Calculations on Hf2TiC2 [C2/m] with r²SCAN yield a shear modulus G of 132 GPa and an elastic modulus of 321 GPa. When BiCrO3 (C2/c) is measured, the band gap is 1.4 eV (monoclinic distorted perovskite, powder, soft X-ray emission and absorption). With HSE06, we obtain for bismuth chromite [C2/c] a theoretical energy gap of 2.78 eV. With r2SCANh, we obtain for Ba₁₅CaTe₈O₄₀ [P1] a formation energy per atom of -2.26 eV per atom. With r²SCAN, we obtain for a PbMg₈Hg₇Zn₁₆S₃₂(110) slab [P-42m] a specific surface energy of 0.43 J/m^2.